DFT results

Task: estimate the HISS result for the (11-20) In2Al2BAs5 surface [R3m, No. 160] (6.0 Å thick film).
Answer: calculated band gap 0.8 eV

Task: estimate the HSE06 result for a neutral H vacancy (9-fold site) in GdH3 [P-3c1] (24-atom cell) (remark: doubtful).
Answer: spin polarisation near the Fermi level 84.66 %

Q: What does LDA give for fct CoPt?
A: The density of states within about 0.4 eV of the Fermi level is 1.312 states/eV per atom, the spin polarisation near the Fermi level is -48.13 % and the largest spin moment on one atom is 1.777 μB.
Measurements on CoPt (P4/mmm) find an ordered moment of 1.7 μB (for Co, on a powder).

Task: estimate the BEEF-vdW result for Ta2Nb3Ru [Cmmm, No. 65].
Answer: density of states within about 0.4 eV of the Fermi level 0.789 states/eV per atom

Q: What does HSE06 give for the (001) lacunar spinel V4GaSe8 surface [F-43m, No. 216] (15.1 Å thick film) (remark: doubtful: it includes the strain energy of another functional's geometry)?
A: The surface energy is 0.0 J/m².

Q: What does r2SCAN+D3(BJ)-ATM give for Nb4Ru5Zn [P4/mmm, No. 123]?
A: The density of states within about 0.4 eV of the Fermi level is 0.957 states/eV per atom.

Task: estimate the HSEsol result for Ag2CdSiTe4 [Fmm2, No. 42].
Answer: calculated band gap 1.0 eV

Task: estimate the HSE06 result for the (110) Ag4CuAl3 surface [P2/m, No. 10] (7.4 Å thick film).
Answer: calculated band gap 0.0 eV

Q: What does SOGGA give for Zn5SSe2Te2 [Cm, No. 8] (remark: doubtful: it includes the strain energy of another functional's geometry)?
A: The formation energy is -0.5 eV per atom.

Task: estimate the SOGGA result for Ag incorporated on the Pt sublattice (Ag_Pt) (next to 4 Au and 8 Pt) in Pt6AuIn [P4/mmm, No. 123] (1 out of 24).
Answer: density of states within about 0.4 eV of the Fermi level 0.835 states/eV per atom

Task: estimate the HSEsol result for Ca2Pd3Pt3Al4 [Cmmm] (remark: doubtful: the cell and its end members may not have kept one structure).
Answer: energy of mixing from CaPt3Al2 and CaPd3Al2 in the P6/mmm structure -11.64 meV/atom

Task: estimate the PET-MAD-S 1.6 (machine-learned potential) result for Ag5Cu [Cm].
Answer: volume 16 Å³ per atom

Q: What does PBEsol give for La2PSe [C2/c, No. 15]?
A: The volume is 27 Å³ per atom.

Task: estimate the HSE06 result for the (100) surface of Ba2Fe2OSe2F2 [I4/mmm] (6.2 Å film).
Answer: net magnetic moment 0.8 μB per atom

Q: What does PBEsol+SOC give for the (001) MnFe4 surface [I4/mmm, No. 139] (7.0 Å thick film)?
A: The surface energy is 3.0 J/m².

Task: estimate the HSE06 result for the (010) Cd3Hg2S5 surface [Imm2, No. 44] (10.3 Å thick film).
Answer: calculated smallest direct gap 2.167 eV